Simulation summary

When unstrained FeGe (hexagonal kagome (CoSn type), P6/mmm) is measured, the band gap is 0 eV (metallic, no gap). According to WC, hexagonal FeGe (P6/mmm) (+3% biaxial strain in the (10-10) plane) has a calculated energy band gap of 0.00 eV.
According to DFT-PBEsol, CsPOBrCl₃ (P1, no. 1) has an E_f of -1.26 eV atom⁻¹.
At the DFT-HSE06 level, LaCuAl3 (I4mm) (remark: doubtful: it includes the strain energy of another functional's geometry) shows an E_f of -0.54 eV atom⁻¹.
At the rVV10 level, FeC₂N₂SeS (Cm, no. 8) (remark: not the ground state) shows a FeC₂N₂S₂–FeC₂N₂Se₂ mixing energy (C2/m endmembers as reference) of 1.640 meV per atom and a Poisson's ratio (Voigt–Reuss–Hill average) of 0.299.
At the DFT-r2SCAN level, Ga4C2SSe (I-4) (remark: doubtful: two programs disagree under PBEsol) shows a V/N of 16.4 A^3/atom.
At the rev-vdW-DF2 level, Pd₅GaP (P4/mmm, no. 123) shows a V/N of 15.0 A^3/atom.
At the rVV10 level, HfTi₄S₁₀ (C2/m, no. 12) (remark: without LO-TO splitting) shows a highest optical phonon frequency at Γ of 350 1/cm.
At the DFT-r2SCAN level, Zn₃GaO₄ (I-42m, no. 121) shows a V/N of 12.1 A^3/atom.